{"formula": "Zr2ZnIn", "sg": "Pmmm", "xc": "PET-OMAD-S (machine-learned potential)", "volume [Å3/atom]": 20}
{"formula": "Ag₂ZnAsSe₂S₂", "sg": "C2", "xc": "PET-MAD-S 1.6 (machine-learned potential)", "volume [Å3/atom]": 24}
{"formula": "VIrRhCo intermetallic", "sg": "P2/m", "xc": "BEEF-vdW", "volume [Å3/atom]": 13}
{"formula": "MgCd₃S₃Se", "sg": "P3m1", "xc": "DFT-HSE06", "volume [Å3/atom]": 26}
{"formula": "Pb₁₀Mg₂Te₅Se₆S", "sg": "I4mm", "xc": "DFT-PBEsol", "volume [Å3/atom]": 29}
{"formula": "NiPt₃Pd₈Tl₄ intermetallic", "sg": "I4/mmm", "xc": "SOGGA", "volume [Å3/atom]": 16}
{"formula": "tantalum vanadium carbide Ta₃V₂C₅", "sg": "I4/mmm", "xc": "DFT-r2SCAN", "volume [Å3/atom]": 10}
{"formula": "V4Ni3", "sg": "P6/mmm", "xc": "DFT-r2SCAN", "volume [Å3/atom]": 12}
{"formula": "Zr₆MoRh intermetallic", "sg": "I4/mmm", "xc": "r2SCAN+D3(BJ)-ATM", "volume [Å3/atom]": 20}
{"formula": "In2S3", "sg": "Cc", "xc": "TPSS", "volume [Å3/atom]": 28, "experiment": "In2S3 (R-3c): volume = 21.83 Å³/atom (diffraction)"}
{"formula": "barium cobalt nitride Ba₂CoN₂", "sg": "I4/mmm", "xc": "SevenNet-0 (machine-learned potential)", "volume [Å3/atom]": 22}
{"formula": "Ta2NbVO10", "sg": "P-4m2", "xc": "PET-OMAD-S (machine-learned potential)", "volume [Å3/atom]": 14}
{"formula": "WFePt₂ intermetallic", "sg": "P4/mmm", "xc": "EAM (force field)", "volume [Å3/atom]": 15}
{"formula": "arsenopyrite-type FeAsSe", "xc": "DFT-r2SCAN", "volume [Å3/atom]": 16}
{"formula": "Sr₂Sb₂O₇", "sg": "Cmcm", "xc": "DFT-PBEsol", "volume [Å3/atom]": 14}
{"formula": "ZnGa2Se2S2", "sg": "P-42m", "xc": "DFT-PBEsol", "volume [Å3/atom]": 22}
{"formula": "InGa₃P₃Sb", "sg": "P3m1", "xc": "DFT-PBEsol", "volume [Å3/atom]": 23}
{"formula": "BaSiN2", "sg": "I-42d", "xc": "DFT-HSE06", "volume [Å3/atom]": 14, "experiment": "BaSiN2 (Cmce): volume = 15.09 Å³/atom (150 K, diffraction)"}
{"formula": "Mg₃CdHf₄Pt₆ intermetallic", "sg": "Pm", "xc": "PET-MAD-S 1.6 (machine-learned potential)", "volume [Å3/atom]": 19}
{"formula": "Ag2GeS3", "sg": "Cc", "xc": "DFT-PBEsol", "volume [Å3/atom]": 22, "experiment": "Ag2GeS3 (Cmc21): volume = 22.06 Å³/atom (diffraction)"}
{"formula": "Mg4Cd6Se3STe6", "sg": "C2", "xc": "DFT-HSE06", "volume [Å3/atom]": 32}
{"formula": "WGe2", "sg": "Pnma", "xc": "DFT-PBEsol", "volume [Å3/atom]": 16}
{"formula": "Fe₃Sn intermetallic", "sg": "P6₃/mmc", "xc": "PET-OMat-S (machine-learned potential)", "volume [Å3/atom]": 14, "experiment": "volume = 13.98 Å³/atom (diffraction)"}
{"formula": "Ag2GaBO4", "sg": "I-4", "xc": "r2SCAN+rVV10", "volume [Å3/atom]": 11}
{"formula": "Ir₂ZnAl intermetallic", "sg": "Fm3̄m", "xc": "PET-OMat-S (machine-learned potential)", "volume [Å3/atom]": 14}
{"formula": "Hf2Zr2SO5", "sg": "P1", "xc": "DFT-r2SCAN", "volume [Å3/atom]": 14}
{"formula": "Cd₂Zn₃SSe₄", "sg": "C2", "xc": "PET-OMAD-S (machine-learned potential)", "volume [Å3/atom]": 24}
{"formula": "In₂SeS", "sg": "P6₃mc", "xc": "rVV10", "volume [Å3/atom]": 29}
{"formula": "UPtSn intermetallic", "sg": "P6̄2m", "xc": "PET-OMat-S (machine-learned potential)", "volume [Å3/atom]": 22, "experiment": "UPtSn (F-43m): volume = 24.14 Å³/atom (diffraction)"}
{"formula": "Nb₄Pd₃Pt₉ intermetallic", "sg": "Cm", "xc": "PET-OMat-S (machine-learned potential)", "volume [Å3/atom]": 16}
{"formula": "Al₄PN₃", "sg": "Pm3̄m", "xc": "PET-OMAD-S (machine-learned potential)", "volume [Å3/atom]": 10}
{"formula": "Zr₂Al₃ intermetallic", "sg": "Fdd2", "xc": "EAM (force field)", "remark": "doubtful: it relaxed to a cell whose proportions differ from the given one's by over 8%", "volume [Å3/atom]": 20}